HSE06 gives Pb$_{4}$Cd$_{2}$Se$_{3}$Te$_{3}$ in Cm, No. 8 (at 1.5 GPa) a volume of 28.8 Å³/atom.
PBEsol+DMFT predicts that CrRhNi$_{2}$ in F222, No. 22 has a maximum long-time d-shell magnetic moment in the paramagnetic phase of 1.728 μB, a largest instantaneous d-electron local moment of 2.686 μB and a QP mass enhancement of 2.471.
WC predicts that KAsSn$_{2}$O$_{6}$ in Amm2, No. 38 (at 6 GPa) has a reciprocal of the direction-averaged inverse hole effective mass of 1.614 mₑ.
r2SCAN predicts that PtAuAg$_{2}$ in R$\bar{3}$m, No. 166 (+1.2% uniaxial strain along [0001]) has an average Poisson strain of -0.343 %.
HSE06 predicts that V$_{2}$Ta$_{2}$Mo$_{3}$ in C2/m, No. 12 (on the lattice of V2W2Mo3) has a near-Fermi-level density of states (DOS, window half-width ≈ 0.2 eV) of 0.554 states/eV per atom.
r2SCAN predicts that Ca$_{3}$Mg$_{6}$BiSb$_{2}$As$_{3}$ in P31m, No. 157 has a volume of 26.1 Å³/atom.
r2SCAN predicts that LaPd in Cmcm has an a of 3.975 Å, a unit-cell parameter b of 11.14 Å, a lattice parameter c of 4.628 Å, a density of 7.948 g/cm³ and a mean nearest-neighbour (NN) spacing of 3.064 Å. In the lab, it shows a = 3.947, b = 11.036, c = 4.663 Å (Guinier powder diffraction, on the paper's own axes).
MACE-MPA-0 (machine-learned potential) gives LuCoGa5 in P4/mmm (+0.8% uniaxial strain along [110]) an E$_{strain}$ of 0.391 meV/atom and an axial stress under uniaxial loading (tensile positive) of 0.927 GPa.
HSE06 gives CaEuFe$_{4}$Si$_{4}$ in Cmmm, No. 65 (-3% biaxial strain in the (010) plane, other dimensions held) a calculated E$_{g}$ of 0.00 eV.
HLE16 gives BaSr$_{3}$Pb$_{4}$Bi$_{4}$S$_{2}$ in Amm2, No. 38 a reciprocal of the direction-averaged inverse hole effective mass of 0.403 mₑ.
LAK predicts that ScAl$_{2}$Ga$_{6}$ in P6/mmm, No. 191 has a reflectance at 589 nm of 82.45 %, a refractive index at 589 nm of 2.356, an Im(ñ) at 589 nm of 6.515, a refractive index at 193 nm of 0.274 and an Im(ñ) at 193 nm of 2.368.
PBEsol gives MnCr$_{2}$SiSe$_{6}$ in R3, No. 146 a volume of 19.3 Å³/atom.
PBEsol+DMFT predicts that LaFe$_{2}$AlO$_{6}$ in P4/mmm, No. 123 has a maximum long-time d-shell magnetic moment in the paramagnetic phase of 3.977 μB and a largest instantaneous d-electron local moment of 4.113 μB.
HSE06 predicts that Co$_{3}$GeO$_{4}$ in I$\bar{4}$2m, No. 121 has a near-Fermi-level density of states (DOS, window half-width ≈ 0.2 eV) of 0.226 states/eV per atom, a spin polarization P close to the Fermi level of -78.60 % and a largest single-site spin moment (m$_{max}$) of 2.395 μB.
MACE-MPA-0 (machine-learned potential) predicts that Y$_{2}$CrRu$_{2}$ in Immm, No. 71 (remark: doubtful: it relaxed to a cell whose proportions differ from the given one's by over 8%) has a wavenumber of the lowest-lying optical phonon at the Brillouin zone centre (negative if imaginary) of 55.27 cm-1.
HSE06 predicts that CaMgAg$_{2}$Au$_{3}$ in C2, No. 5 has a volume of 19.9 Å³/atom.
DD-r2SCANH predicts that Ti$_{2}$FePdBi$_{2}$ in I$\bar{4}$2d, No. 122 (at 2.5 GPa) has a calculated minimum vertical band gap of 1.073 eV.
PBEsol+DMFT gives TiMoMgC in P63mc a maximum long-time d-shell magnetic moment in the paramagnetic phase of 0.108 μB, a largest instantaneous d-electron local moment of 1.758 μB and a QP mass enhancement of 1.111.
r2SCAN predicts that Sc$_{2}$InS in R$\bar{3}$m, No. 166 (+1.5% uniaxial strain along [1-100]) has an a of 3.610 Å, a lattice parameter c of 22.55 Å, a density of 4.677 g/cm³, a mean nearest-neighbour (NN) spacing of 2.680 Å, a shortest S–neighbor distance in the first coordination shell of 2.547 Å and a first-shell S bond distance (max.) of 2.558 Å.
PBEsol predicts that LaRuGeSi in P2$_{1}$/m, No. 11 has a Debye characteristic temperature from elastic data of 354.5 K.
HSEsol+SOC predicts that SrSiCl6 in Fm-3m (remark: doubtful) has a reciprocal of the direction-averaged inverse hole effective mass of 2.121 mₑ.
LDA gives RbPbRhF$_{6}$ in F$\bar{4}$3m, No. 216 a volume of 13.7 Å³/atom.
Stillinger-Weber (force field) predicts that Cd$_{5}$Hg$_{2}$Se$_{2}$Te$_{5}$ in R3m, No. 160 has a wavenumber of the lowest-lying optical phonon at the Brillouin zone centre (negative if imaginary) of 20.39 cm-1.
r2SCAN predicts that TaAs in I41md has an a of 3.444 Å, a lattice parameter c of 11.73 Å, a density of 12.21 g/cm³ and a mean nearest-neighbour (NN) spacing of 2.612 Å. Experimentally, it has a = 3.435, c = 11.641 Å (body-centred tetragonal NbAs type, literature crystal structure determination).
PBEsol predicts that Gd$_{3}$O$_{2}$F$_{4}$ in I4/mmm, No. 139 has a K$_{0}$ of 92 GPa.
HSE06 predicts that WMo2CrC4 in Cm has a calculated E$_{g}$ of 0.00 eV.
rev-vdW-DF2 predicts that Hf$_{3}$SnS$_{7}$Se in P3m1, No. 156 has an effective mass of electrons of 0.55 mₑ.
MACE-MPA-0 (machine-learned potential) gives Y$_{3}$CoTe in P2$_{1}$/m, No. 11 an E$_{f}$ of -0.65 eV/atom.
LDA gives RbK2Cu3P2 in R-3m (+0.75% uniaxial strain along [11-20]) (remark: doubtful) an effective mass of electrons of 0.42 mₑ.
PET-OMAD-S (machine-learned potential) gives CdAs2 in I4122 (-1.6% biaxial strain in the (100) plane) an E$_{strain}$ of 1.860 meV/atom and an average in-plane normal stress (+ tensile, − compressive) of -0.738 GPa.
LDA predicts that NpCuSbO in P4/nmm has a net magnetization of 0.81 μ_B/atom.
WC predicts that Y$_{6}$ScGaN$_{8}$ in P2/m, No. 10 (remark: doubtful: the gap is so narrow that the bands may be inverted) has a reciprocal of the direction-averaged inverse hole effective mass of 0.368 mₑ.